DFT results

compound & space group & system & lab value & functional & remark & result \\
\hline
tetragonal tungstia & P4/nmm & +1.5% (001) biaxial strain & unstrained WO3 (P4/nmm): a = 5.303, c = 3.935 Å (diffraction); unstrained WO3 (monoclinic, P21/c): density 7.2 g/cm³ & DFT (PBEsol) & - & lattice constant a 5.418 Å; lattice constant c 3.871 Å; density 6.777 g/cm³; mean distance to the nearest neighbour 1.855 Å; shortest distance from O to its first shell of neighbours 1.786 Å; longest distance from O to its first shell of neighbours 1.924 Å \\
WMoSe$_4$ (tungsten molybdenum selenide) & P$\bar{6}$m2 & +0.75% (0001) biaxial strain & - & PBE+D3(BJ) & - & lattice constant a 3.301 Å; lattice constant c 12.70 Å; density 8.251 g/cm³; mean distance to the nearest neighbour 2.534 Å; shortest distance from W to its first shell of neighbours 2.538 Å; longest distance from W to its first shell of neighbours 2.538 Å \\
WMoN$_2$ (tungsten molybdenum nitride) & P3m1 & - & - & DFT (PBE) & - & lattice constant a 2.861 Å; lattice constant c 11.52 Å; density 12.52 g/cm³; mean distance to the nearest neighbour 2.165 Å; shortest distance from N to its first shell of neighbours 2.138 Å; longest distance from N to its first shell of neighbours 2.257 Å \\
Pd5CoSn2 & Pmm2 & at 2.5 GPa & - & DFT (PBE) & - & lattice constant a 4.603 Å; lattice constant b 5.714 Å; lattice constant c 4.797 Å; density 10.90 g/cm³; mean distance to the nearest neighbour 2.755 Å; mean distance from the Pd site to its 12 nearest neighbours 2.820 Å \\
WTaAg2 & Imm2 & at 3 GPa & - & DFT (PBEsol) & - & lattice constant a 3.019 Å; lattice constant b 4.840 Å; lattice constant c 9.124 Å; density 14.46 g/cm³; mean distance to the nearest neighbour 2.663 Å; shortest distance from Ag to its first shell of neighbours 2.734 Å \\
TaMnFe & Amm2 & -1% uniaxial strain along [100] & - & DFT (PBEsol) & - & lattice constant a 7.751 Å; lattice constant b 4.724 Å; lattice constant c 8.142 Å; density 13.00 g/cm³; mean distance to the nearest neighbour 2.451 Å; shortest distance from Mn to its first shell of neighbours 2.274 Å \\
Mn-Fe-Pt-Ni compound MnFePtNi & P4mm & -2.4% (110) biaxial strain & - & DFT (PBEsol) & - & lattice constant a 2.689 Å; lattice constant c 6.818 Å; density 12.29 g/cm³; mean distance to the nearest neighbour 2.465 Å; shortest distance from Ni to its first shell of neighbours 2.413 Å; longest distance from Ni to its first shell of neighbours 2.689 Å \\
Co-Cu compound Co$_3$Cu$_2$ & C2/m & - & - & DFT (PBEsol) & - & lattice constant a 7.852 Å; lattice constant b 3.497 Å; lattice constant c 5.561 Å; density 9.291 g/cm³; mean distance to the nearest neighbour 2.441 Å; β of the conventional cell 134.7 ° \\
GaSb$_3$SeTe$_5$ & Imm2 & uniaxially strained by -1% along [010] & - & DFT (PBEsol) & - & lattice constant a 4.286 Å; lattice constant b 6.066 Å; lattice constant c 21.95 Å; density 6.703 g/cm³; mean distance to the nearest neighbour 3.000 Å; shortest distance from Ga to its first shell of neighbours 2.975 Å \\
MgFeO$_3$ (magnesium iron oxide) & R$\bar{3}$ & - & - & DFT (PBE) & - & lattice constant a 4.954 Å; lattice constant c 13.71 Å; density 4.381 g/cm³; mean distance to the nearest neighbour 1.919 Å \\
Co$_3$PdTe$_4$ (cobalt palladium telluride) & P2/m & -1.2% (100) biaxial strain & - & DFT (PBE) & doubtful & lattice constant a 5.479 Å; lattice constant b 3.922 Å; lattice constant c 6.894 Å; density 8.897 g/cm³; mean distance to the nearest neighbour 2.604 Å; shortest distance from Pd to its first shell of neighbours 2.725 Å \\
Co2Ni3Si10 & I4/mmm & -4.5% biaxial strain in the (001) plane & - & DFT (PBEsol) & - & lattice constant a 3.609 Å; lattice constant c 28.24 Å; density 5.190 g/cm³; mean distance to the nearest neighbour 2.269 Å; shortest distance from Co to its first shell of neighbours 2.246 Å; longest distance from Co to its first shell of neighbours 2.297 Å \\